Ba4Ge3O10 (space group I4/mmm), -0.75% uniaxial strain along [110]
functional: PET-MAD-S 1.6+D3(BJ) (machine-learned potential)
lowest zone-centre optic mode frequency (negative when imaginary): 68.32 cm-1

Ir<sub>4</sub>YCa (space group F-43m, #216), +3% biaxial strain in (001), no Poisson relaxation
functional: PBEsol
lowest zone-centre optic mode frequency (negative when imaginary): 44.25 cm-1

SnPbZnMgTe<sub>4</sub> (space group P2/m, #10)
functional: PBEsol
B<sub>0</sub>: 50 GPa

Ni4ZnAl3 (space group P4/mmm)
functional: LDA
formation energy from the elements: -0.61 eV atom⁻¹

Cd<sub>3</sub>PbSe<sub>3</sub>Te (space group Pmm2, #25), +3% equibiaxial strain in (010)
functional: PBEsol
remark: without LO-TO splitting
highest phonon wavenumber at q = 0 (without LO–TO splitting): 172 cm-1

CdHgZn2Te2Se2 (space group Cm)
functional: r2SCAN+D4
calculated VBM–CBM gap: 0.53 eV

ordered Mg<sub>0.8</sub>Zn<sub>0.2</sub>O (space group I4/mmm, #139), +2.4% equibiaxial strain in (001)
functional: revTPSS
calculated lowest direct band-gap energy E<sub>dir</sub>: 3.582 eV

TlCaSbBr<sub>3</sub>Cl<sub>3</sub> (space group P1, #1)
functional: MVS
remark: doubtful
electron band mass: 1.18 m0

TaHfN (space group Cmmm, #65), constrained to the HfZrN lattice
functional: PBEsol
electronic DOS in a window of about ±0.2 eV centered on the Fermi energy: 0.537 states/eV per atom
ħω_p (directional average): 4.486 eV
orientation-averaged ρλ product: 11.97 10⁻¹⁶ Ω m²

CrW<sub>3</sub> (space group Pm-3n, #223)
functional: PBEsol
atomic volume: 14.8 A^3/atom

AlSiTe (space group R-3m, #166), sheared by +3% between the [1-100] and [0001] axes
functional: r2SCANh
calculated lowest direct band-gap energy E<sub>dir</sub>: 2.047 eV

Ga<sub>2</sub>AlPd<sub>4</sub>Sc (space group P4/mmm, #123)
functional: r2SCAN+D3(BJ)-ATM
formation energy from the elements: -0.82 eV atom⁻¹

NiSb2 (space group Pnnm)
functional: r2SCAN
density: 7.924 g/cm^3
nearest-neighbor distance averaged over all atoms: 2.539 angstrom
unit-cell parameter a: 5.183 angstrom
cell length b: 6.308 angstrom
lattice constant c: 3.874 angstrom
average Sb-site bond length (4 nearest neighbors): 2.646 angstrom
experiment: density = 8.01 g/cm³ (marcasite, from X-ray cell), a = 5.182, b = 6.317, c = 3.84 Å (diffraction, on the paper's own axes)

MnPdSrSi<sub>2</sub> (space group F222, #22)
functional: r2SCAN
electronic DOS in a window of about ±0.4 eV centered on the Fermi energy: 0.415 states/eV per atom
spin polarization ratio near the Fermi energy: 22.11 %
maximum local spin moment: 3.716 Bohr magnetons

Al<sub>2</sub>In<sub>4</sub>AsPSb<sub>4</sub> (space group C2, #5)
functional: SevenNet-l3i5 (machine-learned potential)
lowest zone-centre optic mode frequency (negative when imaginary): 36.05 cm-1

NiAs-type BaO (space group P63/mmc), -3% biaxial strain in the (11-20) plane, other dimensions held
functional: MACE-MPA-0 (machine-learned potential)
lowest zone-centre optic mode frequency (negative when imaginary): 85.92 cm-1

double perovskite NbScBa<sub>2</sub>O<sub>6</sub>
functional: HSE06
calculated VBM–CBM gap: 4.30 eV

AlIn3Ga2As2P4 (space group C2)
functional: HSE06
highest Gamma-point phonon wavenumber of the calculated cell: 409.9 cm-1
formation energy referenced to the I-4m2 phases of In<sub>2</sub>GaAsP<sub>2</sub> and Al<sub>2</sub>GaAsP<sub>2</sub>: 2.842 meV per atom

CuC<sub>2</sub>N<sub>2</sub>Se<sub>2</sub> (space group P-1, #2)
functional: LDA+U
net magnetization: 0.14 μB per atom

wurtzite-derived Mg<sub>2</sub>SbN<sub>3</sub>
functional: HSE06
calculated VBM–CBM gap: 2.71 eV

Au<sub>3</sub>Na<sub>2</sub>KSbP (space group R3m, #160)
functional: vdW-DF
atomic volume: 26.9 A^3/atom

moganite (SiO2) (space group C2/c), +1.5% biaxial strain in the (010) plane
functional: SCAN+rVV10
strain-induced change in total energy: 1.153 meV per atom
mean in-plane stress (negative in compression): 1.351 GPa

MgCd2Zn4O7 (space group Cm)
functional: HSE06
atomic volume: 10.7 A^3/atom

Mo<sub>5</sub>Ta<sub>3</sub> (space group P4mm, #99)
functional: EAM (force field)
atomic volume: 16.4 A^3/atom